Calculated properties

formula & symmetry & system & theory & remark & result & experiment \\
\hline
AlBi2S4I & C2/m & - & HLE17 & doubtful & harmonic mean of the directional hole effective masses 1.081 m_e & - \\
Fe6CoPt2Ni & P4mm & - & DFT (r2SCAN) & doubtful: it includes the strain energy of another functional's geometry & formation enthalpy -0.2 eV atom⁻¹ & - \\
SnMo2S2Se4 & P3m1 & - & rev-vdW-DF2 & - & V/N 21 Å³/atom & - \\
C$_{22}$H$_{18}$N$_2$O$_2$S$_4$ & P2$_1$/c, no. 14 & pressurized to 2 GPa & r²SCAN+D3(BJ) & without LO-TO splitting & highest-frequency Γ mode without LO–TO splitting 3212 cm^-1 & - \\
Cd$_4$La$_4$SiGe$_3$ & C2, no. 5 & - & PET-MAD-S 1.6 (machine-learned potential) & without LO-TO splitting & highest-frequency Γ mode without LO–TO splitting 311 cm^-1 & - \\
HfLa$_2$N$_2$S$_2$ & I4/mmm, no. 139 & - & TASK & - & calculated minimum direct band gap 1.642 eV & - \\
GaPdU & P$\bar{6}$2m, no. 189 & - & hybrid DFT (HSE06) & - & net magnetization 0.8 μB per atom & - \\
α-cristobalite germanium oxide & - & - & PET-MAD-S 1.6 (machine-learned potential) & - & V/N 15 Å³/atom & GeO2 (P42/mnm): volume = 9.26 Å³/atom (diffraction) \\
CaWO4 & P2/c & - & DFT (r2SCAN) & - & V/N 13 Å³/atom & CaWO4 (I41/a): volume = 13.03 Å³/atom (diffraction) \\
CuNi$_3$Ca$_2$SiGe & P3m1, no. 156 & - & DFT (r2SCAN) & - & density of states N(E) averaged over approximately E$_F$ ± 0.2 eV 0.486 states/eV per atom; arithmetic mean of the Voigt and Reuss shear moduli 43.96 GPa; E$_{Hill}$ 112.0 GPa; c$_{11}$ 219.8 GPa; c$_{12}$ 72.53 GPa; c$_{13}$ 23.65 GPa & - \\
MgPbZn2Te4 & Amm2, no. 38 & at the lattice parameters of MgCdZn2Te4 & DFT (r2SCAN) & - & calculated energy band gap 0.5 eV & - \\
tetragonal calcium titanium oxide & - & under biaxial strain of -4.5% in the (001) plane & PET-OMat-S (machine-learned potential) & - & strain-induced change in total energy 47.92 meV atom⁻¹; average of the two in-plane principal stresses (tension taken as positive) -16.00 GPa & - \\